Calculations on IrCuAl2 [P63mc] (+2.4% uniaxial strain along [1-100], other dimensions held) with PBEsol yield a calculated Eg of 0.00 eV.
Calculations on Cd2CrO4 [I4/mmm, #139] with PBEsol yield a calculated Eg of 0.00 eV.
With PBE+D3, we obtain for CaMgPI [R3m, #160] a calculated Eg of 1.87 eV.
With PBE+D3(BJ), we obtain for Ta2WMoS8 [Cm] (+2.4% biaxial strain in the (001) plane, other dimensions held) a calculated Eg of 0.00 eV.
When unstrained ZnIn2Se4 (defect chalcopyrite, I-4) is measured, the band gap is 1.82 eV (298 K). With optB88-vdW, we obtain for ZnIn2Se4 [I-4, #82] (+2.25% biaxial strain in the (001) plane) a calculated Eg of 0.94 eV.
With r2SCAN, we obtain for GaAl2BN4 [P3m1] a calculated Eg of 4.03 eV.
Calculations on Mg2Zn2SeTe3 [Pm, #6] (+3% biaxial strain in the (001) plane) with LDA yield a calculated Eg of 0.53 eV.
Calculations on Mo4S3Te5 [Cm] (-1.5% uniaxial strain along [100]) with HSE06@PBE yield a calculated Eg of 0.63 eV.
In the lab, SiO2 (amorphous, fused silica) shows a band gap of 8.9 eV. With PBE, we obtain for SiO2 [P6_222, #180] a calculated Eg of 5.84 eV.
With PBEsol, we obtain for TiMoN2 [P-3m1] (on the lattice of ZrMoN2) a calculated Eg of 0.00 eV.
In experiments on Mo0.25W0.75S2 (alloy, P63/mmc), the band gap is 2.27 eV (1 layer, 300 K, scanning tunnelling spectroscopy). Calculations on W3MoS8 [Imm2, #44] (-1.5% uniaxial strain along [100]) with LDA yield a calculated Eg of 0.76 eV.
With GFN1-xTB (tight binding), we obtain for SnSi6C7 [R3m, #160] (+2.25% shear strain between [0001] and [1-100]) a calculated Eg of 1.72 eV.
With LAK, we obtain for GaAlSb2 [R3m, #160] a calculated Eg of 0.59 eV.
Calculations on alarsite (AlAsO4) with HSE06@PBE yield a calculated Eg of 6.00 eV.
Calculations on SnGe2O6 [C2, #5] (P1 order with 33% unlike pairs) with HSE06 yield a calculated Eg of 4.33 eV.
Calculations on Li2TaNbO6 [Amm2, #38] (+1.5% biaxial strain in the (100) plane) with PBEsol yield a calculated Eg of 3.43 eV.
In experiments on unstrained Ga0.25Al0.75As (alloy, F-43m), the band gap is 2.0 eV (300 K, indirect, Schottky barrier photoresponse). Calculations on GaAl3As4 [P-3m1, #164] (-2.4% biaxial strain in the (11-20) plane) with PBEsol yield a calculated Eg of 0.00 eV.
With HSE06@PBE, we obtain for tetragonal ZrOS (-0.75% biaxial strain in the (001) plane) a calculated Eg of 1.82 eV.
Calculations on SnGe2Si5 [P3m1, #156] (+1.6% biaxial strain in the (0001) plane) with r2SCAN yield a calculated Eg of 0.00 eV.
Calculations on Cs4NaLiSb2Cl12 [I4/mmm, #139] with HSE06@PBE yield a calculated Eg of 1.72 eV.
When Al0.5Ga1.5O3 (alloy, monoclinic beta, C2/m) is measured, the band gap is 5.15 eV (film, XPS energy loss onset). With PBE+D3(BJ), we obtain for AlGa3O6 [Cm, #8] a calculated Eg of 2.74 eV.
With MS2, we obtain for CoCuSn2 [P-3m1, #164] (-2.4% biaxial strain in the (11-20) plane) a calculated Eg of 0.00 eV.
With HSEsol, we obtain for SiS2 [Pa-3, #205] a calculated Eg of 0.00 eV.
With PBE, we obtain for CdZnSeTe [P3m1, #156] (+1.6% uniaxial strain along [11-20]) a calculated Eg of 0.00 eV.